DFT results

Calculations on ZnPt6Mg5 (Immm, orthorhombic) with r²SCAN yield a D(EF) with spin-orbit interaction of 0.29 per eV per atom and an E_coh (SOC) of 4.21 eV per atom. With r²SCAN, we obtain for SrPuO4 (C2/m) a density of states effective mass for electrons of 3.8 m_e, an effective conduction band density of states (300 K) of 1.9e+20 cm^-3, a separation between the lowest conduction band and the next one of the same spin of 0.18 eV, an energy distance to the bottom of the conduction band of opposite spin of 0.83 eV, an effective mass (holes) of 1.8 m_e and a density of states effective mass of holes of 1.2 m_e. With r²SCAN, we obtain for Sr2Cu5Si3 (Ibam) a cell volume per atom of 17.3 A^3/atom. With r²SCAN, we obtain for Ba7Ca2 (P-31m) a modulus of rigidity of 4.5 GPa, a Young's modulus of 11.6 GPa, a Poisson's ratio of 0.29, a mass per unit volume of 3.07 g/cc, a modulus of hydrostatic compression of 9.3 GPa and a universal anisotropy index (5G_V/GR + KV/KR − 6) of 8.4. Calculations on LaNiHf2N4 (Cmcm) with r²SCAN yield a cell volume per atom of 12.5 A^3/atom. With r²SCAN, we obtain for CeIrSi3 (I4mm) a B0 of 129 GPa. Calculations on MgBi2O4 (C2/m, monoclinic) with r²SCAN yield an elastic constant C44 of 35.0 GPa, an elastic constant C55 of 48.6 GPa, an elastic constant C66 of 18.0 GPa, an elastic constant C15 of -3.7 GPa, an elastic constant C25 of 2.8 GPa and an elastic constant C35 of -17.6 GPa. With r²SCAN, we obtain for CrCo5Ir6 (Immm) a cell volume per atom of 12.9 A^3/atom. With r2SCAN+rVV10, we obtain for Rb3Se2S (P-62m, hexagonal) an average net Bader charge per Rb atom of 0.79 e, an average net Bader charge per Se atom of -0.79 e and an average net Bader charge per S atom of -0.80 e. Calculations on W2Ca2SrBa3O12 (P1, triclinic) with r²SCAN yield a distance between the nearest tungsten and oxygen atoms of 1.92 angstrom, a distance between the nearest calcium and oxygen atoms of 2.28 angstrom, a distance between the nearest strontium and oxygen atoms of 2.58 angstrom and a distance between the nearest barium and oxygen atoms of 2.68 angstrom. Calculations on Zn2CuHf (F-43m, cubic) with r²SCAN yield an average net Bader charge per Hf atom of 1.43 e, an average net Bader charge per Cu atom of -0.77 e and an average net Bader charge per Zn atom of -0.33 e. Calculations on Ru3V2Ca (P4/mmm, tetragonal) with r²SCAN yield a magnitude of the V quadrupole coupling constant of 0.640 MHz and a max. NQR freq. (V) of 0.137 MHz. Calculations on Cu4Bi5S10 (C2/m, monoclinic) with r²SCAN yield a C_abs/V of a small sphere in water (400–700 nm) of 6.8 μm²/μm³ and a C_abs/V of a small sphere in water (700–1350 nm) of 1.1 μm²/μm³. Calculations on GaTlBr4 (P2_1/c, monoclinic) with r2SCAN+rVV10 yield a density of states effective mass for electrons of 2.1 m_e, an effective conduction band density of states (300 K) of 7.7e+19 cm^-3, an energy offset of the second conduction band from the first of 0.03 eV, an effective mass (holes) of 3.9 m_e, a density of states effective mass of holes of 3.7 m_e and a NV (300 K) of 1.8e+20 cm^-3. Calculations on Y4CSe3 (Cmmm) with r²SCAN yield an elastic constant C11 of 156 GPa, an elastic constant C12 of 43.7 GPa, an elastic constant C13 of 70.4 GPa, an elastic constant C22 of 182 GPa, an elastic constant C23 of 28.0 GPa and an elastic constant C33 of 173 GPa. Calculations on CaSb2F12 (P-1, triclinic) with r2SCAN+rVV10 yield an electron effective mass parallel to the layers of 0.89 m_e, a density of states effective mass for electrons of 0.86 m_e, an effective conduction band density of states (300 K) of 2e+19 cm^-3, an energy offset of the second conduction band from the first of 0.88 eV, an effective mass (holes) of 41 m_e and a hole effective mass parallel to the layers of 43 m_e. Calculations on NiV2 (P4_2/mnm, tetragonal) with r²SCAN yield an average Bader volume of V of 11.2 Å3 and an average Bader volume of Ni of 14.2 Å3. With r²SCAN, we obtain for Ca2Cu2In (Immm) a magnitude of the Cu quadrupole coupling constant of 28.0 MHz, a max. NQR freq. (Cu) of 14.2 MHz, an electric field gradient Vzz at In of -3.15 ×10²¹ V/m², a ηQ(In) of 0.07, a magnitude of the In quadrupole coupling constant of 58.9 MHz and a max. NQR freq. (In) of 9.80 MHz. Calculations on Au4TiMg (Cmmm, orthorhombic) with r²SCAN yield a B0 of 141 GPa. With r2SCAN+rVV10, we obtain for C4H12N6O4S2 (C2/c, monoclinic) a cell volume per atom of 9.5 A^3/atom. When C4H12N6O4S2 (C2/c) is measured, the volume is 10.26 Å³/atom (293 K, diffraction). Calculations on Co9CeSi4 (I4/mcm, tetragonal) with r²SCAN (remark: metallic, and in good metals electrons carry most of the heat) yield a bulk/shear modulus ratio of 2.84, a longitudinal acoustic velocity of 6.12 km/s, a S-wave velocity VS of 3.00 km/s, an average sound speed v_avg of 3.37 km/s, a Debye temperature of 435 K and a κL,min of 1.3 W/mK. With r²SCAN, we obtain for AuAg2Ba (R-3m, rhombohedral) a reflectance at a wavelength of 450 nm of 49 %, a reflectance at a wavelength of 550 nm of 55 %, a reflectance at a wavelength of 633 nm of 60 % and a reflectance at a wavelength of 650 nm of 60 %. Calculations on Bi3OBr7 (P3m1, trigonal) with r2SCAN+rVV10 yield an energy separation between the two highest valence bands of 0.12 eV. Calculations on FeNi3 (Pmmm) with r²SCAN yield a L* of 84, a CIE a* of 1, a b* of -1 and a C* of 1.